optB88-vdW predicts that BaMg₄GeSi₂ (No. 123) has a calculated bandgap of 0.00 eV. LDA (VWN) gives CaAlNbIr₂ (No. 119) an average DOS within approximately ±0.2 eV of the Fermi level of 0.825 states/eV per atom. MS2 gives PdCu₂Ag (No. 123) (constrained to the PdCu₂In lattice) a mean carrier speed at the Fermi energy of 7.137 10⁵ m/s. r2SCAN predicts that In3Ga2AlP6 (Pmm2) has a lowest optical phonon frequency at Γ (imaginary shown as negative) of 54.20 cm-1, a directionally averaged lattice thermal conductivity κ_L at 300 K of 30.38 W/(m·K) and an average lattice thermal conductivity of the isotopically pure crystal at 300 K of 30.79 W/(m·K). PBEsol+DMFT gives Ti₂MoZr₆N₃ (No. 12) (ε_[010] = -3%, uniaxial) a highest long-lived on-site d-electron moment in the paramagnetic (PM) phase of 0.235 Bohr magnetons, a highest instantaneous on-site magnetic moment of the d electrons of 1.804 Bohr magnetons and a quasiparticle mass enhancement factor m*/m_b of 1.089. LAK gives Sr₄Ga₆O₁₂Te (No. 217) (remark: doubtful: it includes the strain energy of another functional's geometry) a ΔE_f of -2.48 eV per atom. Experimentally, unstrained GaTaO4 (P2/c) has a band gap of 4.61 eV (powder, diffuse reflectance). vdW-DF2 gives GaTaO₄ (No. 65) (ε_[010] = +1%, uniaxial) a calculated bandgap of 1.88 eV. PBEsol gives WSi (Amm2) an average DOS within approximately ±0.4 eV of the Fermi level of 0.352 states/eV per atom and a maximum phonon frequency at Γ (simulation cell) of 440.4 cm-1. mBJ gives ScAl₃N₄ (No. 38) (ε_[010] = -0.8%, uniaxial) a calculated E_g (direct) of 4.599 eV. PBEsol predicts that Ti₄CN₃ (No. 47) (constrained to the Zr₄CN₃ lattice) has an average DOS within approximately ±0.2 eV of the Fermi level of 0.536 states/eV per atom. LDA predicts that LiBa₂AgAs₂ (No. 187) has an effective mass of electrons of 0.35 m_0. PBEsol gives Zr₂Si₂TeSe (No. 99) a polycrystalline shear wave velocity of 3.225 km/s and an elastic Debye temperature θ_D of 393.2 K.